Calculated properties

compound; symmetry; functional; remark; theoretical electronic band gap [eV]; experiment
BaAgCuSiTe4; I-4; HSE06+D3; -; 0.82; -
Mg2Zn5Al2(Br2Cl)2(OH)14F4; P-1; HSE; -; 3.19; -
HoS2; P-1; HSE; 4f levels left out; 3.04; -
BaMn2As2; I4/mmm; HSE; -; 1.04; band gap = 0.86 eV (single crystal, infrared transmission)
Hf5O2N5; C2/m; r²SCAN; -; 0.00; -
Zn2Pt2SnO8; Cmc2_1; HSE; -; 3.07; -
Ge2SiAs; R-3m; HSE; -; 0.47; -
La3Rh9SiB5; P-62m; r²SCAN; -; 0.00; -
Ca6FeN5; P63/mcm; HSE; -; 1.44; -
wurtzite SiC; -; DD-RSH-CAM; -; 3.45; band gap = 3.33 eV (2H)
CdAu2SnS4; C2/c; HSEsol; -; 1.34; -
Ti2Nb3Co4CuGe5; R3m; r²SCAN; -; 0.85; -
CoMoN3; R-3; r2SCAN+rVV10; -; 0.00; -
MgTiMoO6; P2_12_12; r2SCANh; -; 3.56; -
Cu2MgSe6; Pnnm; r2SCAN+rVV10; -; 0.00; -
Li2YScC2; R3m; HSEsol; -; 1.51; -
Cs4Cu2Cd5S8; C2; HSE; -; 2.39; -
Ce2Ta3Nb3S12; R32; HSE; -; 1.31; -
HfTi2B6; C2/m; r2SCAN+rVV10; -; 0.00; -
AgIn3Sb2Te2; P-4m2; r2SCAN+rVV10; -; 0.10; -
B2 TaW; -; r²SCAN; -; 0.00; -
K2(NO3)(N3); Pca2_1; HSE; -; 3.26; -
Zn8Se7S; F-43m; HSE; -; 2.39; -
CuSbTeS; P3m1; HSE; -; 1.25; -
RbAuAl2Te4; P-1; r²SCAN; -; 2.03; -
PdCu3Be4; I4/mmm; r²SCAN; -; 0.00; -
LiGaGe2N4; Pc; HSE; -; 4.00; -
KPrS2; R-3m; HSE; 4f levels left out; 3.12; -
Ba4SrO5; I4/m; HSE; -; 3.47; -
SnBiSbTe; R3m; r2SCAN+rVV10; without spin-orbit coupling; 0.14; -
HgB2S2; P-3m1; r2SCAN+rVV10; -; 0.00; -
chalcopyrite InGaP2; -; r²SCAN; -; 1.60; Ga0.5In0.5P (alloy, F-43m): band gap = 1.98 eV